DFT results

1. wurtzite AlAs in P6₃mc, #186, at the lattice parameters of GaAs: LDA K_0 77 GPa; vs observed: unstrained AlAs (zincblende, F-43m): bulk modulus = 77 GPa
2. zincblende CSi, under biaxial strain of +3% in the (111) plane, other dimensions fixed: GFN1-xTB (tight binding) electron effective mass 0.44 m₀; vs observed: unstrained CSi (zincblende, F-43m): electron mass = 0.31 m_e
3. GeS, two-dimensional (2D) nanosheet, -0.75% uniaxial strain along the shortest lattice vector: GGA-PBE electron affinity 3.4 eV
4. La4V6O19 in C2: PBE+U a-axis length 12.59 angstrom, cell length b 8.999 angstrom, length of lattice vector c 8.903 angstrom, ∠(a, c) of the conventional cell 134.8 °
5. AlB₂N₃ in R32, #155: rVV10 a-axis length 4.717 angstrom, length of lattice vector c 19.56 angstrom, density 2.396 g/cm^3, average nearest-neighbor distance ⟨d_NN⟩ 1.536 angstrom
6. MnP-type GePd in Pnma, #62, -1.5% uniaxial deformation along [001]: GGA-PBE cell volume per atom 17 Å^3/atom; vs observed: unstrained GePd (Pnma): volume = 15.75 Å³/atom (diffraction)
7. C₂HfNb in Fd-3m, #227: LDA cell volume per atom 11 Å^3/atom
8. MoN₂Zr in P4/mmm, #123: PET-OMat-S (machine-learned potential) modulus of rigidity (Hill average) 91.02 GPa, Young's modulus (Voigt–Reuss–Hill average) 245.6 GPa, C11 409.2 GPa, C12 288.2 GPa, C13 132.2 GPa, C33 520.4 GPa
9. HfNbO₆V in Cm, #8: GGA-PBE formation energy -2.8 eV atom⁻¹
10. Ge₃Si in C2/m, #12, +3% uniaxial deformation along [001], cell otherwise fixed: Tersoff (force field) softest optical mode frequency at q = 0 (negative if unstable) 110.8 cm^-1
11. HfN₄Si₂ in Cc, #9, 6 GPa: HSE06@PBE computed energy band gap 3.2 eV
12. Hf3S5Se in P3m1: r2SCAN+D3(BJ)-ATM+SOC (remark: doubtful: it includes the strain energy of another functional's geometry) formation energy -1.8 eV atom⁻¹
13. CdI2-type PdTe₂, under biaxial strain of -3% in the (0001) plane, other dimensions fixed: GGA-PBE (remark: without LO-TO splitting) highest Γ-point phonon frequency 188 cm^-1
14. SSe₅Sn₃, two-dimensional (2D) nanosheet: GGA-PBEsol computed min. direct gap 0.760 eV
15. N₂OZr₂ in Pm, #6: GGA-PBE (remark: doubtful: it includes the strain energy of another functional's geometry) formation energy -2.0 eV atom⁻¹
16. Se₄SiSn, two-dimensional (2D) nanosheet: GGA-PBEsol work function Φ 5.5 eV